DFT results

Calculations on YLaNa2F8 in I-4 with HSE06 yield a magnetization M of 0.00 Bohr magnetons per atom. With Boltzmann equation in r²SCAN+rVV10, we obtain for ordered CdTe0.25S0.75 in R3m a coherence fraction κC/(κP + κC) at 300 K from r2SCAN BTE calculations of 3.00 %, an anisotropy factor κ_lat(max)/κ_lat(min) at T = 300 K from the BTE with the r2SCAN meta-GGA of 1.52, a lattice contribution to the thermal conductivity along the least conducting axis at 300 K, calculated by solving the BTE with the r²SCAN functional of 2.85 W/(m·K), a r2SCAN BTE mode-averaged phonon linewidth normalized by frequency at 300 K of 1.70 %, a direction-averaged lattice contribution to the thermal conductivity at 300 K from Boltzmann transport theory at the r2SCAN level of 3.84 W/(m·K) and a direction-averaged lattice thermal conductivity κL for 20 nm grains at 300 K from dispersion-corrected r2SCAN of 1.53 W/(m·K). With r2SCAN, we obtain for Ta2Cr2C3 in C2/m a width of the photon-energy interval showing hyperbolic behaviour of 0.00 eV, a CIELAB chroma C*ab of 4, a lightness L* of 77, a red–green coordinate a* of 1, a CIELAB b* of 4 and a plasma energy (minimum over polarisation directions) of 1.85 eV. Calculations on Mn3Ca8N8 in C2/m with r2SCAN yield an atomic volume of 16.1 Å³ per atom. With r2SCAN, we obtain for Fe3Si in I-42m a maximum atomic magnetic moment μ_max of 2.73 μB, a spontaneous magnetization of 1.77 T, an absolute spin polarisation at the Fermi level of 56 % and an E(lowest non-FM order) − E(FM) of 110 meV per magnetic atom. In experiments on Fe3Si (Fm-3m), the ordered moment is 1.2 μB (for Fe) and the saturation magnetisation is 1.24 T. With r²SCAN+rVV10, we obtain for Tl5Sb10As3S22 in P1 a shear modulus G of 13 GPa and a Young's modulus E of 33 GPa. With r²SCAN+rVV10, we obtain for CdSiAsP in I212121 a shear modulus G of 38 GPa and a Young's modulus E of 98 GPa. With r2SCAN, we obtain for the (001) surface of Pt4Si in P4/nmm a surface formation energy of 1.84 J/m^2. With HSEsol, we obtain for fergusonite LaNbO4 in C2/c (remark: without LO-TO splitting) a highest phonon wavenumber at q = 0 (without LO–TO splitting) of 825 cm-1. In experiments on it, the highest zone-centre phonon is 803 cm⁻¹ (at room temperature, by Raman spectroscopy, on a polycrystal). With r2SCAN, we obtain for Sn2Ru in I4/mcm a density of 9.58 g/cm3, an energy relative to competing phases of 68 meV/atom, a cohesive energy Ec of 4.37 eV/atom and a density of states at the Fermi level of 0.57 per eV per atom. With r²SCAN+rVV10, we obtain for LaIrAs in I41md a density of 10.26 g/cm3, an energy relative to competing phases of 66 meV/atom, a cohesive energy Ec of 6.12 eV/atom and a density of states at the Fermi level of 0.51 per eV per atom. Calculations on SnV2O6 in P-31m with r2SCAN yield a density of 5.62 g/cm3, an energy relative to competing phases of 52 meV/atom and a cohesive energy Ec of 5.62 eV/atom.